rVV10 gives CrGa2S4 [P-3m1, no. 164] a volume per atom of 20.8 Å^3/atom.
PET-OMAD-S (machine-learned potential) gives SnGe9Si2 [P-4m2] a bulk modulus B0 of 65 GPa.
BLYP predicts that La3RhZn3Sn2 [P-62m] has a D(E) averaged from about 0.2 eV below to about 0.2 eV above EF of 0.393 states/eV per atom.
DFT-PBEsol gives SnSi7C2Ge6 [R3m] (+1.6% biaxial strain in the (0001) plane) a volume per atom of 19.6 Å^3/atom.
AM05 predicts that MoCoPt2 [Pmm2] (spins parallel) has a D(E) averaged from about 0.4 eV below to about 0.4 eV above EF of 1.016 states/eV per atom, a spin polarization near EF of -22.76 % and a maximum site-projected spin moment of 1.618 μ_B.
rigid-ion Morse (force field) predicts that anticotunnite lithium oxide (-1.5% (100) biaxial strain) has a strain-induced change in total energy of 2.485 meV/atom and a mean in-plane stress (negative in compression) of -3.539 GPa.
PET-OMat-S (machine-learned potential) predicts that NiCuAl2 [Cmme, no. 67] has a bulk modulus B0 of 133 GPa.
In experiments on unstrained C10H18Br2N4S2Sn (P-1), the volume is 11.75 Å³/atom (293 K, diffraction). PET-MAD-S 1.6+D3(BJ) (machine-learned potential) gives C10H18Br2N4S2Sn [P-1, no. 2] (-1.2% uniaxial deformation along [010]) a volume per atom of 11.2 Å^3/atom.
MS1 gives Y8ON [C2, no. 5] (-1.5% (010) biaxial strain) a theoretical energy band gap of 0.00 eV.
DFT-r2SCAN gives Cd3Zn4S5Se2 [R3m, no. 160] (at the lattice parameters of Mg3Zn4S5Se2) an electron band mass of 0.17 m₀.
DFT-HSE06 predicts that SrPdP2O6 [R3, no. 146] (remark: doubtful) has a harmonic average of the effective mass of holes over crystal directions of 4.247 m₀.
DFT-PBEsol predicts that ZrRuMnAl [F-43m, no. 216] (+1.6% uniaxial deformation along [001]) has a M_orb for the most magnetic atomic species of 0.073 μ_B, a strain-induced change in total energy of 1.849 meV/atom and a uniaxial tensile stress (negative in compression) of 2.502 GPa.
MACE-MPA-0 (machine-learned potential) gives ordered In0.25Al0.75As0.25Sb0.75 [Amm2, no. 38] a lowest zone-center optical phonon frequency (negative if imaginary) of 43.94 cm⁻¹.
TASK predicts that neptunium dihydride [Fm-3m, no. 225] (remark: not the ground state) has a net spin moment of 1.45 μ_B/atom.
DFT-r2SCAN predicts that KCuH3 [I4/mmm, no. 139] has a Debye characteristic temperature from elastic data of 271.7 K.
HSE06+D3 predicts that beta-tellurium dioxide [Pbca, no. 61] (-1.6% uniaxial deformation along [001]) has a longest center-to-vertex distance in the O coordination polyhedron of 2.122 Å.
DFT-PBEsol predicts that BiVF6 [R-3, no. 148] (at the lattice parameters of BiCrF6) has a net spin moment of 0.25 μ_B/atom.
TPSS predicts that carbon dioxide [Fm-3m, no. 225] has a D(E) averaged from about 0.2 eV below to about 0.2 eV above EF of 0.754 states/eV per atom, an avg. Fermi velocity vF of 3.807 10⁵ m/s and a ΔE relative to Cc of 3014 meV/atom.
vdW-DF3-opt2 predicts that HfGe2 [P6/mmm] has a D(E) averaged from about 0.2 eV below to about 0.2 eV above EF of 0.536 states/eV per atom, an avg. Fermi velocity vF of 6.782 10⁵ m/s and a ΔE relative to Cmcm of 545.4 meV/atom.
TM gives HfMn3Ga8 [P3m1, no. 156] (1.5 GPa) a D(E) averaged from about 0.4 eV below to about 0.4 eV above EF of 0.459 states/eV per atom, a spin polarization near EF of -6.90 % and a maximum site-projected spin moment of 3.625 μ_B.
MACE-MPA-0 (machine-learned potential) predicts that BaCa2Sn [Cmcm, no. 63] (remark: doubtful: it relaxed to a cell whose proportions differ from the given one's by over 8%) has a volume per atom of 40.0 Å^3/atom.
PBEsol+DMFT predicts that ordered Hf0.25Zr0.75Co [Pmmm, no. 47] has a largest lasting magnetic moment of any d shell in the paramagnetic regime of 0.486 μ_B, a maximum instantaneous local moment of a d shell of 1.491 μ_B and a mass enhancement m*/m of 1.622.
PBEsol+DMFT predicts that Cu3Ni3Sn2 [Pm, no. 6] (-2.4% (010) biaxial strain) has a largest lasting magnetic moment of any d shell in the paramagnetic regime of 0.065 μ_B, a maximum instantaneous local moment of a d shell of 0.947 μ_B and a mass enhancement m*/m of 1.238.
PET-OMat-S (machine-learned potential) gives InB3N4 [Amm2, no. 38] an enthalpy of formation of -0.38 eV/atom.